Simulation summary

Calculations on Y4MgZn in P4/mmm with r²SCAN yield a bulk modulus B0 of 47 GPa.
Calculations on InNa3O6Tl2 in C2/m with r²SCAN yield a bulk modulus B0 of 94 GPa.
With r²SCAN, we obtain for InLiO4Si olivine a bulk modulus B0 of 112 GPa.
Calculations on N6Sc2YZr3 in C2/m with r²SCAN yield a bulk modulus B0 of 228 GPa.
Calculations on Mo2Se3S in P3m1 with r²SCAN+rVV10 yield a bulk modulus B0 of 52 GPa.
Calculations on C21H30AuF6Sb in R3 with r²SCAN+rVV10 yield a bulk modulus B0 of 14 GPa.
Calculations on PtAs2 in Pa-3 with r²SCAN yield a bulk modulus B0 of 153 GPa. Experiment gives PtAs2 (Pa-3) a bulk modulus of 220 GPa (high-pressure equation of state).
With r²SCAN, we obtain for tungsten dinitride (WN2) in Fd-3m a bulk modulus B0 of 131 GPa.
With r²SCAN, we obtain for Na2O3Zn2 in P43212 a bulk modulus B0 of 87 GPa.
Calculations on F6MgRbRh in Imma with r²SCAN yield a bulk modulus B0 of 50 GPa.
With r²SCAN, we obtain for AgCaSrZn in Amm2 a bulk modulus B0 of 31 GPa.
With r²SCAN, we obtain for In6LaNi4 in I-42m a bulk modulus B0 of 94 GPa.
Calculations on HfRhScZn in P4mm with r²SCAN yield a bulk modulus B0 of 117 GPa.
With r²SCAN+rVV10, we obtain for CaCuScTe3 in P21/m a bulk modulus B0 of 45 GPa.
Calculations on CaGa2LaPt2 in P-3m1 with r²SCAN yield a bulk modulus B0 of 74 GPa.
With r²SCAN, we obtain for AuK2Na3O4 in C2/m a bulk modulus B0 of 49 GPa.